| formula | space group | case | experiment | functional | remark | volume per atom [Å³ per atom] |
|---|---|---|---|---|---|---|
| tetragonal HfZr2GeO8 | No. 82 | - | - | DFT-PBEsol | - | 11 |
| Li3VO4 | Pmn21 | +0.75% biaxial strain in the (001) plane | unstrained Li3VO4 (Pmn21): volume = 10.65 Å³/atom (diffraction) | PET-OMat-S+D3(BJ) (machine-learned potential) | - | 11 |
| trigonal Sn2SeCTe5 | No. 156 | - | - | r²SCAN+rVV10 | - | 28 |
| LaYO3 | P3m1 | - | - | PET-OMat-S (machine-learned potential) | - | 15 |
| cubic Fe3HgC | No. 221 | - | - | DFT (LDA) | doubtful | 11 |
| rhombohedral Mg2InAl3O8 | No. 166 | -4.5% biaxial strain in the (10-10) plane | - | SevenNet-l3i5 (machine-learned potential) | - | 10 |
| delafossite InCuO2 | R-3m | at 1.5 GPa | InCuO2 (R-3m) at ambient pressure: volume = 13.60 Å³/atom (diffraction) | MACE-MPA-0+D3(BJ) (machine-learned potential) | - | 14 |
| tetragonal BaPbSn2O6 | No. 123 | P4/mmm order with 67% unlike pairs | - | DFT-PBE | - | 14 |
| Sn3N4 | I-43d | - | - | DFT-PBE | - | 15 |
| Ni5CuSn6 | P-3m1 | - | - | DFT (LDA) | - | 17 |
| tetragonal GeBi2S2Te2 | No. 119 | - | - | SevenNet-0 (machine-learned potential) | - | 29 |
| FeB-type TiSi | No. 62 | -1.6% uniaxial strain along [010] | - | DFT-PBEsol | - | 14 |
| w-BN | - | +1.2% uniaxial strain along [1-100] | unstrained BN (F-43m): volume = 5.91 Å³/atom (diffraction) | DFT (LDA) | - | 6 |
| monoclinic HfNb2TiC4 | No. 12 | -0.5% biaxial strain in the (100) plane | - | DFT-PBEsol | - | 11 |
| tetragonal MgSn5O6 | No. 99 | +1.2% biaxial strain in the (001) plane | - | MACE-MPA-0+D3(BJ) (machine-learned potential) | - | 18 |
| orthorhombic Pb2SnTiO6 | No. 25 | -0.8% biaxial strain in the (001) plane | - | DFT-PBE | - | 15 |
| monoclinic Zn6SeTe5 | No. 8 | - | - | PET-MAD-S 1.6 (machine-learned potential) | - | 27 |
| tetragonal ScSbGe2Te2 | No. 99 | - | - | DFT-PBEsol | - | 23 |
| vacancy-ordered double perovskite Rb2TeCl6 | - | - | volume = 29.66 Å³/atom (diffraction) | DFT (LDA) | - | 27 |
| GaBP2 | R3m | - | - | rev-vdW-DF2 | - | 16 |
| fcc Co | - | - | volume = 11.13 Å³/atom (diffraction) | vdW-DF | - | 11 |
| CaPbTi2O5S | Amm2 | at 2.5 GPa | - | PET-OMat-S (machine-learned potential) | - | 15 |
| trigonal TiZrS4 | No. 164 | -1.2% biaxial strain in the (0001) plane | - | r²SCAN+D3(BJ) | - | 20 |
| orthorhombic W2MoO9 | No. 65 | -2% uniaxial strain along [100] | - | PET-OMat-S (machine-learned potential) | - | 15 |
| Na2NbAsO6 | R32 | - | - | revPBE | - | 16 |
| tetragonal Mg3ZnO4 | No. 123 | - | - | DFT-r2SCAN | - | 9 |
| hexagonal Ir11Ni | No. 187 | at 6 GPa | - | DFT-PBE | - | 14 |
| MnFePd3Ni3 | Pmmm | +1.6% uniaxial strain along [010] | - | DFT-r2SCAN | - | 13 |
| orthorhombic Mo2S3Se | No. 25 | +3.6% biaxial strain in the (010) plane | - | PBE+D3(BJ) | - | 19 |
| rhombohedral TaNb2MoCo8 | No. 160 | +1% biaxial strain in the (0001) plane | - | DFT-PBEsol | - | 12 |
| tetragonal Hf2Ag | No. 139 | - | - | DFT (LDA) | - | 19 |
| monoclinic SiGe5P8 | No. 6 | - | - | PET-OMat-S (machine-learned potential) | - | 23 |